Calculated properties

TiHfGe₂Si₂ in F222, (001) in-plane biaxial strain of -2.4% / DFT-PBE / volume: 15.5 Å³ per atom
zinc-blende HgSe in F4̄3m, (001) in-plane biaxial strain of -1.2% / DFT-r2SCAN / volume: 29.5 Å³ per atom [experimental value: unstrained HgSe (F-43m): volume = 27.98 Å³/atom (diffraction)]